La7Se10 in I-4 was studied in r²SCAN, where its volume per atom equals 27.9 Å³ per atom.
Within r2SCAN+D4, Li₂ThN₂ in P3̄m1 is found to have a volume per atom of 12.9 Å³ per atom. Experimentally, Li2ThN2 (P-3) has a volume of 13.11 Å³/atom (diffraction).
Ni₇Zn₄Te₂ in P4mm was studied in a learned potential, on slabs that it relaxed and DFT didn't, where its Wulff-averaged surface energy from slabs optimized by a machine learning interatomic potential without DFT relaxation equals 1.08 J m-2, its Wulff area fraction of the main facet family from slabs relaxed with a machine-learning potential but not with DFT equals 49 %, its Wulff shape flatness (MLIP-relaxed slabs, no DFT relaxation) equals 2.29, its Wulff shape elongation (MLIP-relaxed slabs, no DFT relaxation) equals 1 and its Wulff shape sphericity (MLIP-relaxed slabs, no DFT relaxation) equals 0.83.
Within r²SCAN, a (310) slab of ScTa₄C₄ in I4/m is found to have an E_vac − E_F of 3.61 eV.
Within r²SCAN, PmAl₃ in P6₃/mmc (remark: 4f levels left out) is found to have a theoretical electronic band gap of 0.00 eV.
Within r²SCAN, ordered Mg₀.₅Cd₀.₅As₂ in P2₁/c is found to have a ρ_calc of 4.44 g/cm3, a signed distance to the hull of all other phases (positive above) of 45 meV per atom and an atomisation energy per atom of 2.64 eV atom⁻¹.
Within r2SCAN+rVV10, Li₈Ba₃Ca₃Si₄N₁₂ in C2/m is found to have a ρ_calc of 3.87 g/cm3, a signed distance to the hull of all other phases (positive above) of 91 meV per atom and an atomisation energy per atom of 4.47 eV atom⁻¹.
Within r²SCAN, V2Tc in Cmmm is found to have a bulk modulus of 247 GPa.
HfTaC₂ in P6₃/mmc was studied in a learned potential, on a structure that the potential relaxed and DFT didn't, where its mean atomic volume of the structure optimised with a machine-learned potential and not with DFT equals 11.65 Å³ per atom, its formation energy from a machine-learning potential on its own relaxed structure without DFT relaxation equals -0.903 eV atom⁻¹ and its MLIP energy above competing phases (MLIP-relaxed structure, no DFT relaxation) equals 66 meV per atom.
Within r²SCAN, a (110) slab of LiNi₅Sn₃ in Cmcm (spin-unpolarized) is found to have an E_surf of 0.92 J m-2.
CuP₁₅ in P2₁/c was studied in r²SCAN, where its G-modulus equals 16 GPa and its E equals 39 GPa.
Within HSEsol, Li₂Pb₃Cl₈ in C2/m is found to have a formation energy of -1.41 eV atom⁻¹.
A (110) slab of LiAc₂AgO₄ in P4/mmm was studied in r²SCAN, where its VBM depth below vacuum equals 4.86 eV.
Within r2SCAN+rVV10, Cs₁₁InNb₄Te₄S₁₂ in P1 is found to have a ρ_calc of 3.92 g/cm3, a signed distance to the hull of all other phases (positive above) of 80 meV per atom and an atomisation energy per atom of 3.98 eV atom⁻¹.
Within r²SCAN, the (331) surface of FeRh2Cu in Fm-3m is found to have an E_vac − E_F of 4.52 eV.
RuSi2 in C2/m was studied in r²SCAN, where its bulk modulus equals 193 GPa.
La2Th2TiN5 in Immm was studied in r²SCAN, where its ρ_calc equals 8.65 g/cm3, its signed distance to the hull of all other phases (positive above) equals 70 meV per atom, its atomisation energy per atom equals 6.51 eV atom⁻¹ and its electronic density of states at the Fermi level N(E_F) equals 0.22 per eV per atom.
Sc₃RuCl₄ in I4/m was studied in r2SCAN+rVV10 (remark: the magnetic order is undecided), where its largest site-resolved magnetic moment equals 0.27 Bohr magnetons, its saturation magnetization equals 0.00 T, its Fermi-level spin polarization magnitude equals 0.00 % and its energy advantage of parallel spin alignment over the best alternative arrangement equals 0.0 meV per magnetic atom.
Hf6O11F2 in P-1 was studied in r²SCAN, where its formation energy equals -3.80 eV atom⁻¹.
Within r²SCAN, Sr₄PtO₆ in R3̄c is found to have a theoretical electronic band gap of 2.66 eV.
Within r²SCAN, Ni₄Pt in I4/m is found to have a ρ_calc of 12.30 g/cm3, a signed distance to the hull of all other phases (positive above) of 5 meV per atom, an atomisation energy per atom of 4.92 eV atom⁻¹ and an electronic density of states at the Fermi level N(E_F) of 1.11 per eV per atom.
Within r2SCAN+rVV10, K3GePo3 in C2/c is found to have a net magnetic moment μ of 0.00 Bohr magnetons per atom.
Within HSE, RuIrSbTeS2 in P21 is found to have a theoretical electronic band gap of 1.40 eV.
The (210) surface of PtCu2Be9 in P-4m2 was studied in r²SCAN, where its E_surf equals 2.44 J m-2.